Sr3ZnPtO6 (R-3c): theory against experiment

Lattice constant c
- lab: 11.229 Å (single crystal, 293 K, single-crystal diffraction)
- calculated, DFT (r2SCAN): 11.24 Å
- calculated, DFT-PBE: 11.41 Å

Volume
- lab: 13.65 Å³/atom (293 K, diffraction)
- calculated, DFT-PBE: 14.06 Å³/atom
- calculated, HSE06+D3: 13.09 Å³/atom
- calculated, DFT (r2SCAN): 13.6 Å³/atom
- calculated, MACE-MPA-0 (machine-learned potential): 14.14 Å³/atom

Debye temperature
- lab: 396 K (powder, calorimetric, low-temperature heat capacity fit)
- calculated, DFT (r2SCAN): 411 K